Computed values

Task: estimate the GGA-PBEsol result for a freestanding sheet of GaTe (same cell size and shape as GaSe).
Answer: E_vac − E_VBM 4.32 eV

Task: estimate the LDA result for CdZnO2 (space group P3m1).
Answer: E_form -1.46 eV/atom

Q: What does GGA-PBE give for IrCoGeSi (space group P21)?
A: The atomic volume is 13.3 Å^3/atom.

Q: What does PET-OMAD-S (machine-learned potential) give for K2Be2AsSb (space group P-6m2)?
A: The E_form is -0.28 eV/atom.

Q: What does GGA-PBEsol give for gamma-TiCu (biaxially strained by +2.25% in the (001) plane)?
A: The atomic volume is 14.2 Å^3/atom.
In experiments on unstrained TiCu (P4/nmm), the volume is 14.22 Å³/atom (diffraction).

Task: estimate the MACE-MPA-0 (machine-learned potential) result for Be2NiCo (space group Fm-3m).
Answer: E_form -0.38 eV/atom

Q: What does Tersoff (force field) give for Ge3Si7 (space group Cm) (remark: without LO-TO splitting)?
A: The ω_max(Γ) is 523 cm^-1.
Experiment gives Ge3Si7 (alloy, Fd-3m) a highest zone-centre phonon of 499 cm⁻¹ (film, Raman).

Q: What does PBE+U give for Eu2Nd3Ge3C (space group P6_3/mcm)?
A: The atomic volume is 26.1 Å^3/atom.